DFT (PBE) gives B2 VRu (Pm-3m) (-2% biaxial strain in the (001) plane) a D(E) averaged from about 0.2 eV below to about 0.2 eV above EF of 1.679 states/eV per atom, an average band velocity magnitude at EF of 2.933 10⁵ m/s, an E(ε) − E(0) of 7.291 meV/atom and an average in-plane normal stress (+ tensile, − compressive) of -3.342 GPa.

PBE+D3 gives gamma-tellurium(IV) oxide a calculated Eg^dir of 3.046 eV. Experiment gives TeO2 (alpha-TeO2 (paratellurite), P41212) a smallest direct gap of 3.79 eV (powder, diffuse reflectance spectroscopy).

DFT (r2SCAN) predicts that rock-salt ZrN (Fm-3m) has an incompressibility of 264 GPa. Experiment gives ZrN (Fm-3m) a bulk modulus of 248 GPa.

DFT (LDA) predicts that a two-dimensional crystal of molybdenum(IV) sulfide (+2.4% equibiaxial in-plane strain) has an effective mass of electrons of 0.39 m0.

PET-OMat-S (machine-learned potential) gives trigonal SnZnSe₂ (P3m1) (remark: without LO-TO splitting) an ω_max(Γ) of 213 cm-1.

DFT (PBE) predicts that monoclinic HfSi₃O₈ (P2) (-0.75% (001) biaxial strain) has a calculated Eg^dir of 4.836 eV.

DFT (r2SCAN) predicts that tetragonal Sr₂HfNbO₆ (P4/mmm) has a density of 6.668 g/cm³, an avg. NN distance rNN of 2.197 angstrom, a cell parameter a of 4.070 angstrom, a c-axis length of 8.157 angstrom and an average distance from the Hf site to its 6 nearest neighbors of 2.043 angstrom.

DFT (PBEsol) gives elemental gallium-I (remark: doubtful: the k-mesh, or the interpolation on it, may be too coarse) a frequency of the lowest Γ-point optical mode (negative values denote imaginary frequencies) of 68.25 cm-1.

PET-OMat-S+D3(BJ) (machine-learned potential) predicts that Sc3InN4 (R-3m) has a cell volume per atom of 12 Å³ per atom.

DFT (PBE) predicts that orthorhombic MnCoSi (Pnma) (remark: doubtful: it includes the strain energy of another functional's geometry) has a ΔEf of -0.4 eV/atom.

SevenNet-l3i5 (machine-learned potential) gives cubic Ba₂HfZrO₆ (Fm3̄m) (-3% (001) biaxial strain) a cell volume per atom of 14 Å³ per atom.

PBE+rVV10L gives trigonal GeSi₂C₂Sn (P3m1) (+1.5% (0001) biaxial strain) a D(E) averaged from about 0.4 eV below to about 0.4 eV above EF of 0.101 states/eV per atom.

EAM (force field) gives hexagonal Mg₂Cu (P6₂22) (remark: doubtful: it relaxed to a cell whose proportions differ from the given one's by over 8%) a cell volume per atom of 20 Å³ per atom. In experiments on Mg2Cu (Fddd), the volume is 18.22 Å³/atom (diffraction).

DFT (PBEsol) predicts that orthorhombic zirconium oxide (Pca2₁) ((100) biaxial strain, ε∥ = +2%, ε⊥ = 0) has a reciprocal of the direction-averaged inverse hole effective mass of 1.837 m0, an E(ε) − E(0) of 13.20 meV/atom and an average in-plane normal stress (+ tensile, − compressive) of 9.689 GPa.

DFT (r2SCAN) gives hcp aluminium (P6₃/mmc) a frequency of the lowest Γ-point optical mode (negative values denote imaginary frequencies) of 163.2 cm-1.

PET-MAD-S 1.6+D3(BJ) (machine-learned potential) gives orthorhombic AuAsF₄ (Cmmm) a cell volume per atom of 16 Å³ per atom.

PET-OMat-S (machine-learned potential) gives WTiNb2O8 (Pm) (-0.5% uniaxial strain along [001]) a cell volume per atom of 12 Å³ per atom.

HSE06@PBE predicts that Cs4GaNbBr12 (R-3m) has a calculated Eg^dir of 1.825 eV.

HSE06@PBE gives Rb2O6IBr (R3m) (+1.5% biaxial strain in the (10-10) plane, other dimensions held) a calculated energy gap of 4.7 eV.

rigid-ion Morse (force field) gives ilmenite-type manganese metagermanate (R3̄) (uniaxially strained by +2% along [0001]) an E(ε) − E(0) of 3.014 meV/atom and a σ (uniaxial, tension positive) of 4.557 GPa.

MS2 gives a two-dimensional crystal of BiTaSe₄ (uniaxial ΔL/L0 = +0.5% along the in-plane direction orthogonal to a shortest lattice vector) a D(E) averaged from about 0.2 eV below to about 0.2 eV above EF of 0.277 states/eV per atom.

MACE-MPA-0 (machine-learned potential) predicts that LiAgO2 (C2/m) (at 10 GPa) has a cell volume per atom of 10 Å³ per atom.

SevenNet-l3i5 (machine-learned potential) predicts that cubic Nb₆CoCu (Pm3̄) (uniaxially strained by -1.6% along [001]) has an E(ε) − E(0) of 2.381 meV/atom and a σ (uniaxial, tension positive) of -2.907 GPa.

DFT (PBEsol) gives TaRuO4 (P21/c) a cell parameter a of 4.929 angstrom, a b-axis lattice constant of 4.936 angstrom, a c-axis length of 4.964 angstrom, a density of 9.517 g/cm³, an avg. NN distance rNN of 2.012 angstrom and an angle between the a and c axes of the conventional cell of 90.80 degrees.

RPBE predicts that CsCl-type MnHg has a calculated energy gap of 0.0 eV. When it is measured, the band gap is 0 eV (metallic, no gap).

EAM (force field) gives W6PtAg (Pm-3) a VRH shear modulus G of 133.5 GPa, a Hill-averaged Young's modulus of 349.6 GPa, an elastic stiffness constant C11 of 547.1 GPa, an elastic stiffness constant C12 of 185.3 GPa and an elastic stiffness constant C44 of 108.8 GPa.

DFT (PBE) predicts that tetragonal Zr₂Cd (I4/mmm) (same cell size and shape as Zr₂Ag) has a D(E) averaged from about 0.2 eV below to about 0.2 eV above EF of 1.147 states/eV per atom and an average band velocity magnitude at EF of 3.147 10⁵ m/s.

DFT (PBEsol) predicts that hcp La (P63/mmc) has a cell volume per atom of 35 Å³ per atom. As measured, La (Fm-3m) has a volume of 37.03 Å³/atom (diffraction).

DFT (LDA) gives Ba3Hf2SnO9 (P-3m1) a calculated Eg^dir of 4.517 eV.

bond-order (force field) predicts that zinc telluride (+2.4% (001) biaxial strain) has a frequency of the lowest Γ-point optical mode (negative values denote imaginary frequencies) of 232.8 cm-1.

DFT (LDA) predicts that CaF2-type platinum dialuminide ((001) biaxial strain, ε∥ = +2%, ε⊥ = 0) has a D(E) averaged from about 0.2 eV below to about 0.2 eV above EF of 0.404 states/eV per atom and an average band velocity magnitude at EF of 9.739 10⁵ m/s.

DFT (PBEsol) predicts that L10 TiGa (+1.6% (001) biaxial strain) has a frequency of the lowest Γ-point optical mode (negative values denote imaginary frequencies) of 199.8 cm-1.